Calculated properties

Formula	Space group	Case	Method	Result	expt.
orthorhombic As2O3 (diarsenic trioxide)	Fdd2, orthorhombic	-	r²SCAN+D4	ΔE_f -1.24 eV per atom	As2O3 (phase not stated): formation enthalpy -655.2 kJ/mol (298 K)
hexagonal Ta7Co5B6	P6/mmm, hexagonal	-	a learned potential, which relaxed it where DFT didn't	MLIP-relaxed volume 11.47 Å³/atom; ML-potential formation energy at its own relaxed geometry -0.496 eV per atom; ML-predicted energy above hull at the ML-relaxed geometry 136 meV per atom	-
tetragonal Li4OsO5	I4/m, tetragonal	-	r2SCAN	density 5.78 g cm⁻³; signed distance to the hull of all other phases (positive above) 17 meV per atom; cohesion energy 4.68 eV per atom	-
monoclinic TiV2Ni4Pt3	Cm, monoclinic	-	r2SCAN	maximum local magnetic moment 1.01 μ_B; saturation magnetic polarisation J_s 0.00 T; magnitude of the spin polarization at the Fermi level 0.0 %; ferromagnetic stabilization energy relative to the lowest competing magnetic order -13.7 meV per magnetic atom	-
orthorhombic La2RhSi3	Fmmm, orthorhombic	-	r2SCAN	average volume per atom 21.7 Å³/atom	-
rhombohedral Gd2Co3Be	R-3m, rhombohedral	-	r2SCAN	ΔE_f -0.04 eV per atom	-
tetragonal W3ReSi8	P4/mmm, tetragonal	-	r2SCAN	elastic shear modulus 189.4 GPa; Young modulus 449 GPa	-
cubic double perovskite Rb2NaBiF6	-	-	r²SCAN+rVV10	net magnetization 0.00 μB per atom	-
triclinic Ba3Mn5O8	P1, triclinic	-	r²SCAN+U	theoretical E_gap 1.63 eV	-
Ba2PbTiO6	P4/mmm	-	HSE06	ΔE_f -2.42 eV per atom	-
orthorhombic HfMnCo	Imma, orthorhombic	-	r2SCAN	average volume per atom 14.7 Å³/atom	-
MnPoBr6	R-3	-	r²SCAN+U+rVV10	ΔE_f -0.74 eV per atom	-
orthorhombic Zr3MnN	Cmcm, orthorhombic	without spin polarization	r²SCAN+rVV10	density 7.10 g cm⁻³; cohesion energy 6.01 eV per atom; electronic density of states at the Fermi level N(E_F) 0.75 per eV per atom	-
monoclinic K3P7S19	P21, monoclinic	-	r²SCAN+rVV10	ΔE_f -0.49 eV per atom	-
trigonal SrMgCdP2	P3m1, trigonal	-	r²SCANh	net magnetization 0.00 μB per atom	-
TiTa2S6	P-31m	-	r²SCAN+rVV10	density 5.72 g cm⁻³; signed distance to the hull of all other phases (positive above) 6 meV per atom; cohesion energy 5.76 eV per atom; electronic density of states at the Fermi level N(E_F) 0.42 per eV per atom	-
monoclinic Bi2O3 (bismuth trioxide)	C2/c, monoclinic	-	PBE	density 8.87 g cm⁻³; signed distance to the hull of all other phases (positive above) 40 meV per atom; cohesion energy 4.04 eV per atom	Bi2O3 (P21/c): cohesive energy 1735.6 kJ/mol (298 K, standard enthalpy of atomisation); Bi2O3 (α (bismite), P21/c): density 9.371 g/cm³ (298 K, X-ray density)
hexagonal SrRh3Cu2	P6/mmm, hexagonal	-	r2SCAN	maximum local magnetic moment 0.49 μ_B; saturation magnetic polarisation J_s 0.00 T; magnitude of the spin polarization at the Fermi level 0.0 %; ferromagnetic stabilization energy relative to the lowest competing magnetic order -19.9 meV per magnetic atom	-
triclinic Tl3PS4 (thallium tetrathiophosphate)	P-1, triclinic	-	r²SCAN+rVV10	average volume per atom 25.7 Å³/atom	Tl3PS4 (Pnma): volume 26.53 Å³/atom (diffraction)
orthorhombic SrCo2AsN	Cmcm, orthorhombic	-	r2SCAN	density 6.61 g cm⁻³; signed distance to the hull of all other phases (positive above) 36 meV per atom; cohesion energy 4.28 eV per atom; electronic density of states at the Fermi level N(E_F) 0.50 per eV per atom	-
titania-II	-	-	PBE	net magnetization 0.00 μB per atom	-
tetragonal BaRu2Sb2	I4/mmm, tetragonal	-	r²SCAN+rVV10	average volume per atom 24.1 Å³/atom	-
tetragonal LaFeNi8Si4	I4/mcm, tetragonal	-	r2SCAN	average volume per atom 12.4 Å³/atom	-
monoclinic Si3O5(OH)2	C2, monoclinic	-	DD-r²SCANH	offset of the lowest direct gap above the band gap computed with DD-r²SCANH 0.06 eV	-